## calcite-type ScBO3 (space group R-3c), +3.6% shear strain between [0001] and [1-100]
revPBE results
calculated band gap: 4.10 eV

## indium(II) sulfide, nanosheet, -1.6% in-plane uniaxial strain perpendicular to the shortest lattice vector
HSE06 results
electron affinity: 4.24 eV

## cubic cadmium monosulfide (space group F-43m, No. 216), biaxially strained by +3% in the (001) plane
PBE results
lowest optical phonon at the zone centre (negative if imaginary): 201.1 cm⁻¹

## InGa2N3 (space group P3m1, No. 156), uniaxial strain ε = -2.4% along [1-100]
GFN1-xTB (tight binding) results
volume: 14.1 Å³/atom

## cobalt monoaluminide (space group P-6m2, No. 187)
PBEsol results
density of states within about 0.2 eV of the Fermi level: 0.675 states/eV per atom
mean Fermi velocity: 4.357 10⁵ m/s
spin polarisation near the Fermi level: -10.67 %
largest spin moment on one atom: 0.634 μB

## Ba2HfPbO6 (space group P4/mmm), +1% biaxial strain in the (001) plane
PBE results
remark: without LO-TO splitting
top optical phonon: 677 cm-1

## silicon(IV) oxide (space group P6_522, No. 179), uniaxial strain ε = +0.75% along [0001]
BKS (force field) results
volume: 18.2 Å³/atom
experiment: unstrained SiO2 (P3121): volume = 12.58 Å³/atom (diffraction)

## HfZr2TiO8 (space group I-4, No. 82)
PBE results
calculated band gap: 3.41 eV

## ZrPb3C4 (space group Pm, No. 6), at p = 3 GPa
PBEsol results
volume: 16.1 Å³/atom

## Li5NCl2 (space group R-3m, No. 166)
PBEsol results
lowest optical phonon at the zone centre (negative if imaginary): 104.0 cm⁻¹
mean electronic relative permittivity: 3.729
long-wavelength refractive index (mean over directions): 1.931
birefringence (extraordinary less ordinary index): -0.023

## chromium thiobromide (space group Pmmn, No. 59)
LDA results
largest spin moment on one atom: 2.663 μB
experiment: ordered moment = 3.09 μB (orthorhombic FeOCl-type, for Cr, 1.8 K, neutron powder diffraction)

## MnHgSe2 (space group Cm), +1% uniaxial strain along [001]
PBE results
net moment: 0.00 μB/atom

## LaYNb2O8 (space group I-4, No. 82)
PBE results
density: 5.565 g/cm³
mean distance to the nearest neighbour: 1.964 Å
lattice constant a: 5.323 Å
lattice constant c: 11.41 Å
mean distance from the Y site to its 8 nearest neighbours: 2.404 Å

## HfSiC2 (space group R3m, No. 160), biaxially strained by +2.25% in the (0001) plane
WC results
calculated band gap: 1.26 eV

## boron subphosphide (space group R-3m, No. 166), biaxially strained by -1% in the (10-10) plane
PBEsol results
lattice constant c: 11.68 Å
density: 2.666 g/cm³
mean distance to the nearest neighbour: 1.751 Å
shortest distance from P to its first shell of neighbours: 1.897 Å
longest distance from P to its first shell of neighbours: 1.909 Å
strain normal to the (10-10) plane: 0.373 %
experiment: unstrained B6P (R-3m): density = 2.6 g/cm³ (crystal or theoretical maximum density); unstrained B6P (rhombohedral, R-3m): a = 5.992, c = 11.861 Å (ceramic, hexagonal setting, powder X-ray diffraction)

## Eu2CrC2 (space group Pnma, No. 62)
PBE+U results
lattice constant a: 6.569 Å
lattice constant b: 5.283 Å
lattice constant c: 11.23 Å